compound & symmetry & system & observed & method & remark & result \\
\hline
Cd2ZnS2Se & P3m1, No. 156 & (11-20) slab, 4.1 Å thick layer & - & HSE06@PBE & - & ionization energy 6.65 eV \\
GaAl2N3 & P3m1, No. 156 & (11-20) slab, 6.2 Å thick layer & GaAl2N3 (alloy, P63mc): band gap = 4.87 eV (film, optical transmittance and reflectance) & PBE+D3 & - & computed band gap 2.22 eV \\
24H-cadmium iodide & P3m1, No. 156 & freestanding sheet, 2-layer stack & bulk CdI2 (phase not stated): band gap = 3.1 eV (bulk) & PBE0@PBE & - & computed band gap 3.98 eV \\
Na8CdSb3 & Cm, No. 8 & middle pair & - & DFT-PBE & doubtful: it includes the strain energy of another functional's geometry & binding energy Eb of the defect pair (negative for attraction) -0.272 eV \\
HfTaC2 & R-3m, No. 166 & neutral Ta-on-Hf antisite defect, 32 atoms per supercell & - & DFT-PBE & - & near-Fermi-level density of states (DOS, window half-width ≈ 0.4 eV) 0.268 states/eV per atom \\
Li3Cl2I & I4/mmm, No. 139 & - & - & DFT (LDA) & - & wavenumber of the lowest-lying optical phonon at the Brillouin zone centre (negative if imaginary) -98.86 cm⁻¹; orientationally averaged electronic relative permittivity εr,∞ 3.560; polarization-averaged long-wavelength refractive index 1.887; extraordinary minus ordinary refractive index -0.058 \\
LaPdGa6 & P4/mmm, No. 123 & neutral La vacancy, pure-element reservoirs, 32-atom supercell & - & SevenNet-l3i5 (machine-learned potential) & - & formation energy 2.96 eV \\
cubic Laves phase HfZn2 & - & In replacing Zn, 1 out of 16 & - & DFT-PBEsol & doubtful: it includes the strain energy of another functional's geometry & energy of substitution 0.54 eV \\
Ru4Te5Se3 & R3, No. 146 & - & - & PET-OMat-S (machine-learned potential) & - & polycrystalline shear wave velocity 2.953 km/s; Debye temperature (elastic) 354.8 K \\
α-MgH2 & P42/mnm & (001) surface, 15.0 Å film & - & PBE+D3 & doubtful: it includes the strain energy of another functional's geometry & γ_surf 0.94 J m⁻² \\
WMo3N4 & P-6m2 & - & - & DFT-PBE & - & near-Fermi-level density of states (DOS, window half-width ≈ 0.4 eV) 0.409 states/eV per atom \\
FeB-type titanium monoboride & - & (001) slab, 6.9 Å thick layer & - & DFT-PBE & - & near-Fermi-level density of states (DOS, window half-width ≈ 0.2 eV) 0.819 states/eV per atom \\
Ga3P2As & Imm2, No. 44 & (010) slab, 11.7 Å thick layer & - & DFT-PBEsol & - & computed direct band gap 1.462 eV \\
FeNiB2 & Amm2, No. 38 & (010) slab, 7.3 Å thick layer & - & DFT-PBE & - & work function Φ 4.68 eV \\
SnGeO4 & Cmmm, No. 65 & - & - & DFT-PBEsol & - & E_form -1.72 eV atom⁻¹ \\
ZnTe (zinc telluride) & - & (10-10)-oriented film, roughly 11 angstroms thick & - & HSE06@PBE & - & CBM depth below vacuum 3.06 eV \\